Simulation summary

KH (Fm-3m), (110) surface, 15.9 Å film
functional: PBEsol
electron affinity: 0.8 eV

BaAgAs (11-20) surface (P6_3/mmc), film thickness 9.0 Å
functional: optB88-vdW
electron affinity: 3.2 eV

Ge3Si2C (100) surface (Imm2), film thickness 9.1 Å
functional: r²SCAN
electron affinity: 4.8 eV

GaBP2 (11-20) surface (P3m1), film thickness 7.0 Å
functional: PBEsol
electron affinity: 4.3 eV

germanium(II) telluride, (11-20) thin film, approximately 13 Å thick, with Cd on the outermost Ge sites
functional: RPBE
electron affinity: 4.1 eV

TiSSe, sheet
functional: r²SCAN
electron affinity: 5.7 eV

GeSi2 (11-20) surface (P3m1), 5.9 Å slab, dangling bonds saturated with H
functional: PBEsol
electron affinity: 3.2 eV

CdHgSSe (P3m1), (11-20) surface, 4.2 Å film
functional: r²SCAN
electron affinity: 3.9 eV

ordered AlP0.2As0.8 (100) surface (Imm2), film thickness 4.0 Å
functional: PBEsol
electron affinity: 3.8 eV

Bi2Sb2Se3Te3 (C2/m), free-standing 2D crystal, 1-layer-thick film
functional: HSE06
electron affinity: 4.4 eV

SiGe (Imm2), (010) surface, 7.9 Å film, hydrogen-capped
functional: PBE
electron affinity: 3.4 eV

ordered ZnSe0.2Te0.8 (11-20) surface (R3m), film thickness 6.4 Å
functional: PBEsol
electron affinity: 3.8 eV

tin(II) oxide (Pmn2_1), free-standing 2D crystal, 4L
functional: PBE+D3(BJ)
electron affinity: 3.4 eV
expt.: SnO (P4/nmm): electron affinity 3.8 eV (printed film about 4 nm thick, UPS)

GeSiCSn (11-20) surface (P3m1), film thickness 3.8 Å
functional: PBE
electron affinity: 4.0 eV

Sn3S2Se4 (R3), sheet, 2 layers
functional: PBE
remark: doubtful
electron affinity: 5.4 eV

hafnium(IV) silicate (010) surface (Cmmm), film thickness 6.5 Å
functional: PBE
electron affinity: 5.4 eV

WZ gallium monoarsenide (11-20) surface, film thickness 8.0 Å
functional: HSE06
electron affinity: 3.5 eV
expt.: GaAs (F-43m): electron affinity 4.07 eV (300 K)

bismuth selenide chloride (001) surface (Pnma), film thickness 15.0 Å
functional: PBE+D4
electron affinity: 4.2 eV

ScGaZnO4 (R3m), (11-20) surface, 6.5 Å film
functional: HSE03
electron affinity: 2.9 eV

gallium monophosphide (0001) surface (R-3m), film thickness 6.4 Å
functional: PBE
electron affinity: 3.2 eV
expt.: GaP (cubic, F-43m): electron affinity 4 eV

PbSnSeTe (11-20) surface (R3m), film thickness 6.6 Å
functional: SCAN
electron affinity: 4.1 eV

beta-gallium sesquioxide (100) surface (C2/m), film thickness 18.2 Å
functional: r²SCAN
electron affinity: 4.8 eV
expt.: electron affinity 4 eV (single crystal, (100) face, photoemission spectroscopy)

ordered Sc0.5Al0.5N (11-20) surface (P-6m2), film thickness 5.2 Å
functional: LDA
electron affinity: 2.9 eV

SnGeSSe (P2_1/m), free-standing 2D crystal, 1-layer-thick film
functional: HSE06@PBE
electron affinity: 3.6 eV